compound; space group; system; observed; functional; volume [Å³ per atom]
ordered SrZr0.5Ti0.5O3; Fm-3m; -; -; DFT-PBEsol; 12.9
melonite (nickel ditelluride); -; -2% biaxial strain in the (0001) plane; unstrained NiTe2 (P-3m1): volume 22.94 Å³/atom (diffraction); DFT (LDA); 21.5
Hf3SiO8; Cmmm; Pmmm order; -; DFT-r2SCAN; 11.2
Fe3Mo3C; Fd-3m; -; -; DFT-PBE; 12.0
SnO; Fm-3m; -; SnO (P4/nmm): volume 17.46 Å³/atom (diffraction); DFT-PBE; 16.8
zinc-blende CdS; F-43m; -; volume 24.81 Å³/atom (diffraction); DFT-r2SCAN; 25.5
Mo3Sb2; R-3m; at 3 GPa; -; PET-OMAD-S (machine-learned potential); 18.7
InPd2Sr2; C2/c; +3% biaxial strain in the (100) plane; unstrained InPd2Sr2 (C2/c): volume 25.54 Å³/atom (diffraction); DFT-r2SCAN; 26.6